monoclinic Ir2GeSi (P2_1/c, No. 14) by PBEsol -> volume per atom 15 Å³/atom
Ge2TeI2 (P-3m1) by vdW-DF-cx -> volume per atom 31 Å³/atom
CaLa2InH (P4/mmm) by r2SCAN -> volume per atom 26 Å³/atom
tetragonal LaOCl (P4/nmm, No. 129) by r²SCAN+D4 -> volume per atom 19 Å³/atom [expt.: volume 19.46 Å³/atom (diffraction)]
BiSCl (Pnma) by r2SCAN -> volume per atom 28 Å³/atom [expt.: volume 25.33 Å³/atom (diffraction)]
tetragonal K3Si3B2O10Cl (I-4, No. 82) by r2SCAN -> volume per atom 14 Å³/atom
Sr2(CO3)(SeO3) (P21/m) by r2SCAN -> volume per atom 14 Å³/atom
rhombohedral Li4Cr3MoO8 (R-3m, No. 166) by r²SCAN+U -> volume per atom 9 Å³/atom
tetragonal KCuTe2 (P4/mbm, No. 127) by r²SCAN+rVV10 -> volume per atom 31 Å³/atom
triclinic LiHg(BF4)F2 (P1, No. 1) by r2SCAN -> volume per atom 14 Å³/atom
trigonal Cu2Ag7AuAlO2 (P3m1, No. 156) by r²SCAN+rVV10 -> volume per atom 14 Å³/atom
Y2(CO3)3 (C2) by r2SCAN -> volume per atom 12 Å³/atom